First-principles data

Compound	Space group	expt.	Functional	Atomic volume [Å3/atom]
SrAu<sub>2</sub>Bi<sub>2</sub>	I4/mmm, no. 139	-	r2SCAN+rVV10	28
Y<sub>3</sub>Rh<sub>4</sub>Si<sub>4</sub>	Immm, no. 71	-	r2SCAN	18
Ba<sub>6</sub>Pt<sub>2</sub>Br<sub>3</sub>Cl	C2/m, no. 12	-	r2SCAN+rVV10	36
K<sub>2</sub>In<sub>3</sub>Cl<sub>8</sub>	C2/m, no. 12	-	r2SCAN+rVV10	28
C<sub>19</sub>H<sub>15</sub>FO<sub>2</sub>	P-1, no. 2	-	r2SCAN+rVV10	9
CuInS<sub>2</sub>	R3m, no. 160	CuInS2 (I-42d): volume 21.20 Å³/atom (diffraction)	r2SCAN	20
NaTc<sub>2</sub>O<sub>2</sub>Cl<sub>6</sub>	Immm, no. 71	-	r2SCAN+rVV10	20
Pd<sub>3</sub>Pt<sub>2</sub>In<sub>2</sub>	C2/m, no. 12	-	r2SCAN	16
La11Zn4Al9	Cmmm	-	r2SCAN	26
Sr<sub>2</sub>Pt<sub>3</sub>AuGa<sub>4</sub>	P-4m2, no. 115	-	r2SCAN	20
CaIrPtGa<sub>2</sub>	P4/nmm, no. 129	-	r2SCAN	18
C<sub>10</sub>H<sub>8</sub>ClN<sub>3</sub>O<sub>4</sub>	P2<sub>1</sub>, no. 4	-	r2SCAN+rVV10	10